According to PET-OMAD-S+D3(BJ) (machine-learned potential), Bi2SbAsSe2Te4 [Pm, no. 6] has a ΔEf of -0.20 eV atom⁻¹.
At the DFT (PBEsol) level, InB3N3As [P3m1, no. 156] shows a ΔEf of -0.07 eV atom⁻¹.
At the HSE06 hybrid DFT level, LaNi4Zn2 [I4/mmm, no. 139] (remark: doubtful: it includes the strain energy of another functional's geometry) shows a ΔEf of -0.21 eV atom⁻¹.
At the PET-OMat-S (machine-learned potential) level, Ti2Ni [I4/mmm, no. 139] shows a ΔEf of -0.31 eV atom⁻¹. As measured, Ti2Ni (Fd-3m) has a formation enthalpy of -83.68 kJ/mol, or -0.2891 eV/atom (298 K).
According to PET-OMAD-S (machine-learned potential), CuInPbTe3Se [P1, no. 1] has a ΔEf of -0.14 eV atom⁻¹.
At the GAM level, KAg3HfSe4 [P-43m] shows a ΔEf of -0.58 eV atom⁻¹.
According to vdW-DF3-opt1, Cs2HgPbCl6 [Fm-3m, no. 225] has a ΔEf of -1.54 eV atom⁻¹.
According to LAK, MgZnTl2F6 [Fm-3m] (remark: doubtful: it includes the strain energy of another functional's geometry) has a ΔEf of -2.88 eV atom⁻¹.
According to HSE06 hybrid DFT, HfZr2Au [P4/mmm, no. 123] has a ΔEf of -0.31 eV atom⁻¹.
According to DFT (PBEsol), chalcopyrite ZnGeSb2 [I-42d, no. 122] has a ΔEf of 0.03 eV atom⁻¹.
At the r2SCAN+rVV10 level, Ta2W2Mo [I4mm, no. 107] shows a ΔEf of -0.13 eV atom⁻¹.
According to r2SCAN+SOC, TiTa5C3 [R3, no. 146] has a ΔEf of -0.75 eV atom⁻¹.
At the DFT (PBEsol) level, CdHfN2 [R-3m] shows a ΔEf of -0.90 eV atom⁻¹.
At the r2SCAN meta-GGA level, Hf3Ru2Pd [P4/mmm] shows a ΔEf of -0.76 eV atom⁻¹.
At the MACE-MPA-0 (machine-learned potential) level, In3Al3N2As4 [P3m1, no. 156] shows a ΔEf of -0.16 eV atom⁻¹.
At the LDA+SOC level, Mg3SSe2 [Immm, no. 71] (remark: doubtful: it includes the strain energy of another functional's geometry) shows a ΔEf of -1.38 eV atom⁻¹.
At the HSE06 hybrid DFT level, Ti3TaAl2C2 [P3m1, no. 156] shows a ΔEf of -0.83 eV atom⁻¹.
According to BEEF-vdW, Mg2ScWO6 [C2/m, no. 12] has a ΔEf of -2.62 eV atom⁻¹.
At the DFT-LDA level, CaBi2S2O2 [Cm, no. 8] shows a ΔEf of -1.27 eV atom⁻¹.
According to DFT (PBEsol), FrNa2AsSe4 [I-42m, no. 121] has a ΔEf of -0.68 eV atom⁻¹.
At the r2SCAN meta-GGA level, Hf2AgCu [P4/mmm, no. 123] shows a ΔEf of 0.03 eV atom⁻¹.
At the r2SCAN meta-GGA level, SrGeP2O8 [C2/m, no. 12] shows a ΔEf of -2.55 eV atom⁻¹.
At the mBEEF level, L12 YAl3 [Pm-3m] shows a ΔEf of -0.44 eV atom⁻¹. When YAl3 (P63/mmc) is measured, the formation enthalpy is -185.6 kJ/mol (Calvet calorimetry).
According to r2SCAN meta-GGA, Fe6SnGe [P4/mmm, no. 123] has a ΔEf of 0.02 eV atom⁻¹.